Calculated properties

Formula, Space group, Case, Method, Remark, Result, measured
gallium phosphide (GaP), -, "Pt on the Ga site (Pt_Ga), 1 in 27", HSE06, "doubtful: the k-mesh, or the interpolation on it, may be too coarse", calculated widest gap in the density of states around EF 0.811 eV; net spin magnetic moment per cell 3 μ_B; maximum site-projected spin moment 0.810 μ_B, "undoped GaP (cubic, F-43m): band gap = 2.26 eV (300 K)"
Sr2PbO4-type cadmium stannate, -, -, WC, -, calculated widest gap in the density of states around EF 0.441 eV; calculated occupied-unoccupied gap 0.441 eV, -
MgCd₂SeTe₂, Cm, "neutral Te vacancy defect (Vac_Te) (site 2 of 4), 36-atom cell", r2SCAN+D4, -, calculated widest gap in the density of states around EF 1.667 eV; calculated occupied-unoccupied gap 1.667 eV, -
Be₃ZnTe₄, P4̄3m, "As on the Te site (As_Te), 1 in 32", r2SCAN, -, calculated widest gap in the density of states around EF 2.183 eV; calculated occupied-unoccupied gap 0.000 eV, -
Sc2In3AlN6, P2/m, "P substituting for N (next to 2 Al, 3 In and 1 Sc), 1 in 12", r2SCAN+rVV10, -, calculated widest gap in the density of states around EF 0.565 eV; calculated occupied-unoccupied gap 0.565 eV, -
Cd₆S₂SeTe₃, Cm, -, HSE06, -, calculated widest gap in the density of states around EF 1.366 eV; calculated occupied-unoccupied gap 1.366 eV, -
SrRhO₆At, P312, "neutral interstitial H atom (Hᵢ), 27-atom cell", PBEsol, doubtful: the cell isn't fully relaxed, calculated widest gap in the density of states around EF 0.248 eV; calculated occupied-unoccupied gap 0.000 eV, -
HfSnS₃Se, P3m1, -, HSE06+D3(BJ), -, calculated widest gap in the density of states around EF 1.194 eV; calculated occupied-unoccupied gap 1.194 eV, -
trigonal GST-147, -, -, PBE0, -, calculated widest gap in the density of states around EF 0.931 eV; calculated occupied-unoccupied gap 0.931 eV, "GeSb4Te7 (amorphous): optical gap = 0.5 eV (film, optical transmission)"
KNa₂PO₃S, Cm, "Sb on the S site (Sb_S), 1 in 4", HSE06, -, calculated widest gap in the density of states around EF 2.314 eV; calculated occupied-unoccupied gap 1.159 eV; net spin magnetic moment per cell 1 μ_B; maximum site-projected spin moment 0.295 μ_B, -
Cd₂ZnSe₃, P31m, "As on the Se site (As_Se) (next to 3 Cd and 1 Zn), 1 in 18", DSH, -, calculated widest gap in the density of states around EF 0.984 eV; net spin magnetic moment per cell 1 μ_B; maximum site-projected spin moment 0.275 μ_B, "undoped Cd2ZnSe3 (alloy, P63mc): band gap = 1.99 eV (295 K, photoluminescence)"
BaIn₂S₂Se₂, Cccm, "neutral Se vacancy defect (Vac_Se), 28-atom cell", HSEsol, -, calculated widest gap in the density of states around EF 1.624 eV; calculated occupied-unoccupied gap 1.624 eV, -